Calculated properties

According to PBE, the (112̄0) face of ordered Mg₀.₅Zn₀.₅O (#156) (9.8 Å film) has an electron affinity of 3.4 eV.
At the rVV10 level, the (110) face of AlSb (#216) (8.8 Å film) shows an electron affinity of 4.0 eV. Experimentally, it has an electron affinity of 3.65 eV (single crystal, (110) face, photoelectric threshold minus gap).
According to PET-OMat-S (machine-learned potential), Janus PtSSe (#156) (remark: doubtful: it includes the strain energy of another functional's geometry) has an energy of formation of -0.3 eV per atom.
According to PBE, the (11-20) surface of SnC (P3m1) (3.6 Å film) has an electron affinity of 3.7 eV.
According to r²SCAN+D3(BJ), the (010) face of KNa₂Cl₃ (#71) (14.8 Å film) has a surface energy of 0.2 J/m².
According to optB86b-vdW, a free-standing 2D crystal of BiI₃ (#162) (1 layer) has an ionization potential of 6.6 eV. Experimentally, BiI3 (R-3) has an ionisation energy of 6 eV (film, ultraviolet photoelectron spectroscopy).
At the PBEsol level, ordered Ba₀.₅Sr₀.₅ZrO₃ (#25) shows a density of 5.806 g/cm³, a mean distance to the nearest neighbour of 2.207 Å, a lattice constant a of 4.153 Å, a lattice constant b of 5.878 Å, a lattice constant c of 5.897 Å and a mean distance from Zr to its 6 nearest neighbours of 2.081 Å.
According to PBE+D3, the (11-20) surface of In2Ga2P3As (R3m) (6.1 Å film) has an ionization potential of 5.3 eV.
At the PBE level, a neutral missing Cu atom (next to 3 P) in Cu₃P (#165) (24-atom cell) shows a mean outward shift of the defect site's first shell of neighbours of -0.065 Å and a largest shift of a host atom of 0.065 Å.
According to PBE, the (100) face of CeCu₂SiGe (#107) (4.1 Å film) has a work function of 3.9 eV.
According to PBEsol+D3(BJ), the (101̄0) face of CdAl (#166) (5.1 Å film) (remark: doubtful: it includes the strain energy of another functional's geometry) has a surface energy of 1.0 J/m².
At the PBE level, the (010) surface of Ti2NbN3 (Immm) (8.6 Å film) shows a density of states within about 0.2 eV of the Fermi level of 0.549 states/eV per atom.